Within GGA-PBE, rhombohedral Hf3Ti2N5 [R-3m] is found to have a lattice parameter a of 3.141 Å, a c lattice constant of 38.21 Å, a D_calc of 10.70 g/cm3, a mean nearest-neighbor separation of 2.206 Å, a minimum first-shell distance around Ti of 2.151 Å and a distance from titanium to the furthest atom in its first coordination sphere of 2.205 Å. tetragonal HfZrN2 [P4/mmm] (-1% uniaxial strain along [100]) was studied in LAK, where its DOS within ~0.2 eV of EF equals 0.311 states/eV per atom, its average electron speed at the Fermi level equals 10.09 10⁵ m/s, its strain-induced change in total energy equals 1.438 meV/atom and its uniaxial stress σ (positive in tension) equals -3.431 GPa. trigonal SnSiC2 [P3m1] was studied in GGA-PBEsol, where its formation energy per atom equals 0.95 eV atom⁻¹. Within AM05, MgZnO2 [R-3m] is found to have a cell volume per atom of 9.6 Å³ per atom. Within LDA, orthorhombic CoFePt2Ni4 [Pmmm] (-1.6% biaxial strain in the (001) plane) is found to have a cell volume per atom of 11.3 Å³ per atom. Within LDA, GeSi3 [P3m1] is found to have a compression modulus of 91 GPa. Within GGA-PBE, monoclinic FeCrSi2 [P2_1] is found to have a total magnetic moment per atom of 0.32 μ_B/atom. Within GGA-PBEsol, orthorhombic NbV [Cmmm] (-2.4% biaxial strain in the (010) plane) is found to have a theoretical band gap of 0.00 eV. trigonal TaNbCN [P3m1] (+2.4% biaxial strain in the (0001) plane) was studied in PET-OMAD-S (machine-learned potential) (remark: doubtful: it relaxed to a cell whose proportions differ from the given one's by over 8%), where its cell volume per atom equals 13.5 Å³ per atom. Within GFN1-xTB (tight binding), rhombohedral TiSi4C5 [R3m] is found to have a cell volume per atom of 11.3 Å³ per atom. Within GFN1-xTB (tight binding), 3R-MoS2 [R3m] (remark: doubtful: it relaxed to a cell whose proportions differ from the given one's by over 8%) is found to have a theoretical band gap of 1.05 eV. tetragonal TiVO4 [I-4m2] (+2.25% shear strain between [110] and [001]) was studied in r²SCAN, where its total magnetic moment per atom equals 0.17 μ_B/atom. monoclinic Hg5Se2Te3 [C2] was studied in LDA, where its cell volume per atom equals 30.2 Å³ per atom. hexagonal WMoS4 [P-6m2] was studied in LDA, where its C33 equals 67.86 GPa, its C44 equals 27.27 GPa and its ν_VRH equals 0.193. A sheet of SnSe2 (+1.2% biaxial strain in its plane) was studied in revPBE, where its ionisation energy equals 6.12 eV. triclinic Na2CrGe3O9 [P1] was studied in PBE+U, where its formation energy per atom equals -2.08 eV atom⁻¹. Within LDA, hexagonal ZnSiN2 [P-6m2] (at 2 GPa) is found to have a theoretical band gap of 0.00 eV. Within WC, a sheet of Ge2SbScSe5 (remark: doubtful) is found to have an electron affinity (EA) of 4.29 eV. Within optB88-vdW, Cu [Fm-3m] is found to have a cell volume per atom of 11.7 Å³ per atom. Experiment gives it a volume of 11.81 Å³/atom (diffraction). NaBaZrBiO6 [F-43m] was studied in r²SCAN, where its lattice parameter a equals 8.324 Å, its D_calc equals 6.409 g/cm3 and its mean nearest-neighbor separation equals 2.252 Å. rhombohedral WSiC2 [R3m] was studied in PW91, where its DOS within ~0.2 eV of EF equals 0.393 states/eV per atom and its average electron speed at the Fermi level equals 3.354 10⁵ m/s. Within PBE+D3(BJ), trigonal TaNbSSe3 [P3m1] (+3% biaxial strain in the (0001) plane) is found to have a cell volume per atom of 21.2 Å³ per atom. Within PET-OMAD-S (machine-learned potential), monoclinic In4NPAs2 [Cm] is found to have an elastic Debye temperature θD of 256.5 K. tetragonal Cd2SeTe [P-4m2] was studied in Stillinger-Weber (force field), where its cell volume per atom equals 30.7 Å³ per atom. trigonal Ti2Mo2S3Se5 [P3m1] was studied in HSE06, where its theoretical band gap equals 0.00 eV. Within PET-MAD-S 1.6+D3(BJ) (machine-learned potential), ZnS [P63mc] (+0.8% biaxial strain in the (0001) plane) is found to have a strain-induced change in total energy of 1.200 meV/atom and a mean in-plane normal stress in the tension-positive convention of 1.236 GPa. orthorhombic GaAlB2N4 [Imm2] was studied in rev-vdW-DF2, where its lattice parameter a equals 2.913 Å, its b equals 12.78 Å, its c lattice constant equals 5.037 Å, its D_calc equals 3.089 g/cm3 and its mean nearest-neighbor separation equals 1.673 Å. Within LAK, KLaRu2O6 [I-42m] (+1.5% biaxial strain in the (001) plane, other dimensions held) is found to have a theoretical band gap of 0.00 eV. trigonal AlB2As3 [P-3m1] (at 1.5 GPa) was studied in PBE+D3(BJ), where its cell volume per atom equals 15.8 Å³ per atom. Within PBE+D3(BJ), trigonal Zr2SeTe3 [P3m1] (+3% shear strain between [11-20] and [0001]) is found to have a DOS within ~0.2 eV of EF of 0.305 states/eV per atom, a strain-induced change in total energy of 1.648 meV/atom and a τ_shear of 0.635 GPa. Within MACE-MPA-0 (machine-learned potential), rhombohedral Co2Cu3 [R-3m] is found to have a Voigt–Reuss–Hill shear modulus of 70.04 GPa, a polycrystalline Young's modulus (Hill) of 183.0 GPa, a C11 of 291.7 GPa, a C12 of 127.6 GPa, a C13 of 76.98 GPa and a C33 of 275.8 GPa. rhombohedral YInN2 [R-3m] was studied in GGA-PBE, where its average electron effective mass equals 0.19 m₀.